Simulation summary

Q: What does HSE06 give for a neutral Sr interstitial in SrCa2YSe4 [P2/m] (32-atom cell)?
A: The electronic density of states near the Fermi level (within about 0.4 eV) is 0.280 states/eV per atom.

Task: estimate the HSE06 result for paramelaconite (Cu4O3).
Answer: electronic density of states near the Fermi level (within about 0.4 eV) 0.000 states/eV per atom and highest spin magnetic moment among all atomic sites 0.726 μB
When it is measured, the ordered moment is 0.46 μB (single crystal, for Cu, single-crystal neutron diffraction).

Q: What does HSEsol give for the In_Zn defect in monoclinic Ba1 Sr2 Zn1 [C2/m] (sublattice concentration 1/8)?
A: The electronic density of states near the Fermi level (within about 0.4 eV) is 0.824 states/eV per atom.

Q: What does TM give for trigonal Mo1 S2 Se2 Ta1 [P3m1]?
A: The electronic density of states near the Fermi level (within about 0.4 eV) is 0.349 states/eV per atom.

Q: What does LDA give for trigonal Hf3 N2 Sc1 [P-3m1]?
A: The electronic density of states near the Fermi level (within about 0.4 eV) is 0.743 states/eV per atom.

Task: estimate the r²SCAN+D3(BJ) result for rhombohedral Se2 Ta1 [R-3m].
Answer: electronic density of states near the Fermi level (within about 0.4 eV) 0.466 states/eV per atom, G_Hill 24.31 GPa, isotropic Young's modulus in the Voigt–Reuss–Hill (VRH) scheme 61.07 GPa, elastic stiffness c11 137.6 GPa, elastic stiffness c12 27.25 GPa and elastic stiffness c13 10.62 GPa

Q: What does r²SCAN+SOC give for the Al_Zn defect (site 1 of 3) in orthorhombic La2 Mg1 Si3 Zn4 [C222] (sublattice concentration 1/12)?
A: The electronic density of states near the Fermi level (within about 0.4 eV) is 0.343 states/eV per atom.

Q: What does PBEsol give for the Au_Pt defect (next to 6 Fe, 6 Mn, 1 Pd and 1 Pt) in orthorhombic Fe6 Mn3 Pd1 Pt2 [Pmm2] (sublattice concentration 1/4)?
A: The electronic density of states near the Fermi level (within about 0.4 eV) is 1.004 states/eV per atom, the spin polarisation of the electronic states near the Fermi level is -6.30 %, the total magnetization of the cell is 52.61 μB and the highest spin magnetic moment among all atomic sites is 3.421 μB.

Q: What does HSE06 give for the F_O defect in monoclinic Mg1 O1 Sc2 Zr1 [P2/m] (sublattice concentration 1/6)?
A: The electronic density of states near the Fermi level (within about 0.4 eV) is 0.517 states/eV per atom.

Q: What does LDA give for ZrV3N4 [Pm-3m]?
A: The electronic density of states near the Fermi level (within about 0.4 eV) is 0.841 states/eV per atom.

Q: What does PBEsol give for tetragonal In1 Pd6 Ti1 [P4/mmm]?
A: The electronic density of states near the Fermi level (within about 0.4 eV) is 0.526 states/eV per atom.

Q: What does r²SCAN give for the neutral Mn_Zn defect in hexagonal C1 Mn2 Zn1 [P63/mmc] (32-atom supercell)?
A: The electronic density of states near the Fermi level (within about 0.4 eV) is 0.379 states/eV per atom, the spin polarisation of the electronic states near the Fermi level is -34.16 % and the total magnetization of the cell is 43.29 μB.

Task: estimate the HSE06 result for the neutral Pd_Se defect in tetragonal Pd8 Se1 Zn2 [P4/mmm] (44-atom supercell).
Answer: electronic density of states near the Fermi level (within about 0.4 eV) 0.578 states/eV per atom

Q: What does HSE06 give for the neutral Ca_i defect in orthorhombic Ca1 La3 Te4 [Cmmm] (32-atom supercell)?
A: The electronic density of states near the Fermi level (within about 0.4 eV) is 0.455 states/eV per atom.

Q: What does HSE06 give for Ta10Ge5Si [I422]?
A: The electronic density of states near the Fermi level (within about 0.4 eV) is 0.323 states/eV per atom, the G_Hill is 129.7 GPa, the isotropic Young's modulus in the Voigt–Reuss–Hill (VRH) scheme is 325.5 GPa, the elastic stiffness c11 is 421.0 GPa, the elastic stiffness c12 is 114.5 GPa and the elastic stiffness c13 is 140.3 GPa.

Task: estimate the r²SCAN result for the neutral Au_Al defect in rhombohedral Al1 Au4 Mg2 Sc1 [R-3m] (32-atom supercell).
Answer: electronic density of states near the Fermi level (within about 0.4 eV) 0.383 states/eV per atom